| crystal | symmetry | case | functional | remark | computed band-gap energy [eV] | experiment |
|---|---|---|---|---|---|---|
| GaAl2PAs2 | Imm2 | - | TM | - | 1.4 | - |
| wolframite-type nickel(II) molybdate | P2/c | -1.2% uniaxial deformation along [100] | hybrid DFT (HSE06) | not the ground state | 3.1 | unstrained NiMoO4 (P2/c): band gap = 1.7 eV (polycrystal, 295 K, optical reflectance edge) |
| Zn3Pb3Se5Te | P3m1 | - | GW (G0W0@r2SCAN) | - | 1.0 | - |
| CdZn4S3Te2 | R3m | biaxially strained by +0.75% in the (11-20) plane | HISS | - | 1.6 | - |
| SiN2 | Pa-3 | +1% uniaxial strain along [110] | hybrid DFT (HSE06) | - | 6.6 | - |
| Mg2CdZnSe2S2 | Cm | - | hybrid DFT (HSE06) | - | 2.8 | - |
| V5S4 | I4/m | - | r2SCAN+rVV10 | - | 0.0 | - |
| Sn6STe5 | P-3m1 | at p = 4 GPa | WC | - | 0.0 | - |